- KC (P-62m, hexagonal): DFT-PBEsol (remark: without LO-TO splitting) highest zone-center phonon 1855 cm-1 [expt.: KC (I41/acd): highest zone-centre phonon = 1821 cm⁻¹ (powder, Raman)]